{"compound": "monoclinic As1 Nb2 O10 Ta1", "space_group": "Pm", "system": "at 2.5 gigapascals", "method": "HSE06@PBE", "calculated band gap [eV]": 3.13}
{"compound": "rhombohedral ordered Sc₀.₅In₀.₅N", "space_group": "R-3m", "method": "GW (G0W0 from PBE)", "calculated band gap [eV]": 2.95}
{"compound": "tetragonal ordered W₀.₈Mo₀.₂", "space_group": "I4/m", "method": "rSCAN", "calculated band gap [eV]": 0.00}
{"compound": "tetragonal ordered RbCl₀.₅Br₀.₅", "space_group": "P4mm", "method": "HSEsol", "calculated band gap [eV]": 5.10}
{"compound": "ZrSi3C4", "space_group": "P3m1", "method": "GFN1-xTB (tight binding)", "calculated band gap [eV]": 0.88}
{"compound": "trigonal Cu1 Ti1", "space_group": "P3m1", "system": "in the AlCu lattice", "method": "vdW-DF-C09", "calculated band gap [eV]": 0.00}
{"compound": "rhombohedral Ag1 F5 Li4", "space_group": "R-3m", "system": "biaxial ε_∥ = +2%, (0001) plane", "method": "LDA", "calculated band gap [eV]": 2.21}
{"compound": "Hf2SnSiO8", "space_group": "I-4m2", "system": "+3% biaxial strain in the (001) plane", "method": "GW (G0W0 from PBE)", "calculated band gap [eV]": 5.00}
{"compound": "GeSb2Te4", "system": "sheet, +0.5% uniaxial strain in its plane, at right angles to a shortest lattice vector", "method": "r2SCAN", "calculated band gap [eV]": 0.48}
{"compound": "tetragonal ordered CsSn₀.₅Ge₀.₅Br₃", "space_group": "P4/m", "method": "PBEsol", "calculated band gap [eV]": 0.23, "expt.": "CsSn0.5Ge0.5Br3 (alloy, Pm-3m): band gap = 1.9 eV (diffuse reflectance)"}
{"compound": "hexagonal O3 Sc1 Y1", "space_group": "P6₃/mmc", "method": "LDA", "calculated band gap [eV]": 3.13, "expt.": "O3 Sc1 Y1 (amorphous): band gap = 6.0 eV (film)"}
{"compound": "tetragonal ordered Ba₀.₅Sr₀.₅F₂", "space_group": "P4/mmm", "method": "HSE06@PBE", "calculated band gap [eV]": 8.62}
{"compound": "orthorhombic O6 Pb2 Sn1 Ti1", "space_group": "Pmm2", "system": "under biaxial strain of +1% in the (001) plane, other dimensions fixed", "method": "B3LYP", "calculated band gap [eV]": 3.34}
{"compound": "HfTiS4", "space_group": "P-3m1", "system": "-2% biaxial strain in the (0001) plane", "method": "HSE06", "calculated band gap [eV]": 0.73}
{"compound": "orthorhombic LaScO₃", "space_group": "Pnma", "system": "uniaxially strained by +1.5% along [100]", "method": "HSE06", "calculated band gap [eV]": 5.86, "expt.": "unstrained LaScO3 (Pnma): band gap = 6.0 eV (onset of optical conductivity)"}
{"compound": "trigonal Al6 As5 Sb1", "space_group": "P3m1", "method": "HSE06@PBE", "calculated band gap [eV]": 1.09}
{"compound": "α-Ti", "space_group": "P6₃/mmc", "system": "biaxial ε_∥ = -0.8%, (0001) plane", "method": "PBE", "calculated band gap [eV]": 0.00, "expt.": "unstrained Ti (P63/mmc): band gap = 0 eV (a metal, no gap)"}
{"compound": "hexagonal N3 Ta1 W2", "space_group": "P-6m2", "system": "uniaxially strained by +2% along [0001]", "method": "PBE", "calculated band gap [eV]": 0.00}
{"compound": "orthorhombic ordered Sn₀.₁₂₅Si₀.₈₇₅", "space_group": "Pmm2", "system": "in the GeSi₇ lattice", "method": "PBE+D2", "calculated band gap [eV]": 0.19}
{"compound": "trigonal Al1 As6 Ga5", "space_group": "P3m1", "method": "PBE", "calculated band gap [eV]": 0.57}
{"compound": "Ge-I", "method": "LAK", "calculated band gap [eV]": 0.18}
{"compound": "beta-Sn₃N₄", "method": "r2SCAN", "calculated band gap [eV]": 0.54, "expt.": "Sn3N4 (γ, spinel, Fd-3m): band gap = 1.6 eV (direct, approximate)"}
{"compound": "monoclinic Nb1 O5 Ta1", "space_group": "P2₁/m", "method": "PBEsol", "calculated band gap [eV]": 2.08}
{"compound": "HfTiSe4", "space_group": "P-3m1", "method": "optB88-vdW", "calculated band gap [eV]": 0.00}